Computed values

| formula | space group | system | experiment | theory | remark | result |
|---|---|---|---|---|---|---|
| Bi2WO6 | C2/m | - | - | DFT (r2SCAN) | - | calculated min. direct gap 2.423 eV |
| V2GaC | P63/mmc | - | - | CHGNet 0.3.0 (machine-learned potential) | - | volume per atom 12 Å³/atom |
| ThCu2Sb2 | P-3m1 | - | - | TM | - | enthalpy of formation -0.4 eV per atom |
| ordered HfSe0.5Te0.25S1.25 | Cm | - | - | hybrid DFT (HSE06) | - | calculated min. direct gap 1.076 eV |
| C14H4S12 | P-1 | - | - | DD-r2SCANH | - | calculated band gap 3.0 eV |
| L10 TiIr | - | - | - | N12 | - | DOS within ~0.2 eV of EF 1.028 states/eV per atom; Fermi-surface average of vF 4.122 10⁵ m/s |
| Ta2WMo6 | C2/m | - | - | r2SCAN+SOC | - | DOS within ~0.2 eV of EF 0.455 states/eV per atom |
| ordered InTe0.5Se0.5 | - | nanosheet | - | hybrid DFT (HSE06) | - | calculated min. direct gap 1.917 eV |
| BaCoC2O6 | R-3m | ↑↓↑↓ spin stacking of (10-10) planes | - | DFT (r2SCAN) | - | total magnetic moment per atom 0.0 μ_B/atom |
| 4H-Ge | P63/mmc | +4.5% shear strain between [0001] and [11-20] | unstrained Ge (Fd-3m): highest zone-centre phonon 301 cm⁻¹ (Raman spectroscopy) | BLYP | without LO-TO splitting | highest phonon wavenumber at q = 0 (without LO–TO splitting) 256 cm⁻¹ |
| WReS4 | P-3m1 | - | - | r2SCAN+D3(BJ) | - | volume per atom 18 Å³/atom |
| Hf2WS5Te | P3m1 | - | - | rVV10 | - | volume per atom 22 Å³/atom |
| TaSSe | - | nanosheet | - | DFT (LDA) | without LO-TO splitting | highest phonon wavenumber at q = 0 (without LO–TO splitting) 365 cm⁻¹ |
| Ge5Si4C | Imm2 | - | - | DFT (r2SCAN) | - | cell parameter a 3.767 Å; lattice constant b 3.767 Å; c 26.85 Å; calculated density 4.251 g/cm³; mean nearest-neighbour distance 2.289 Å; d_min(Ge–first shell) 2.354 Å |
| Ba5Se2I6 | C2/m | - | - | r2SCAN+rVV10 | - | me* 0.83 m₀ |
| CsBrF6 | R-3m | on the lattice of CsClF6 | - | SCAN0 | - | calculated min. direct gap 6.287 eV; median photon energy of the optical transitions 9.959 eV |
| ordered Sr1.5Ca2.5NiS6 | R32 | - | - | r2SCANh | - | calculated band gap 1.0 eV |
| CSe2 | P4_2/mnm | - | - | HSE06+D3 | - | volume per atom 36 Å³/atom |
| TiNi2Zn | P4/mmm | - | - | DFT (r2SCAN) | - | lowest optical phonon frequency at Γ (imaginary shown as negative) 165.3 cm⁻¹ |
| Sc4AgNi2Cd | R-3m | - | - | DFT (PBEsol) | - | C33 144.2 GPa; C44 28.43 GPa; Voigt-Reuss-Hill Poisson ratio ν_VRH 0.362; longitudinal sound velocity vl (polycrystalline) 4.812 km/s; polycrystalline transverse sound velocity 2.237 km/s; elastic Debye temperature θD 287.5 K |
| NaCrS2 | P-3m1 | - | NaCrS2 (O3-type layered, rhombohedral, R-3m): ordered moment 3 μB (for Cr, quoted experimental value) | r2SCAN-L | - | maximum local spin moment 2.933 μ_B |
| CaCoAgSi2 | I-4m2 | - | - | SevenNet-0 (machine-learned potential) | - | lowest optical phonon frequency at Γ (imaginary shown as negative) 89.52 cm⁻¹ |
| ordered Sr0.5Ca0.5NbO3 | Pmn2_1 | uniaxial strain ε = +0.75% along [010] | - | PET-OMat-S (machine-learned potential) | - | strain energy Es 0.365 meV/atom; uniaxial stress (tension positive) 1.158 GPa |
| Cr2PdCu | P4/mmm | - | - | HSE12 | doubtful: it relaxed to a cell whose proportions differ from the given one's by over 8% | DOS within ~0.4 eV of EF 0.362 states/eV per atom; maximum local spin moment 4.002 μ_B |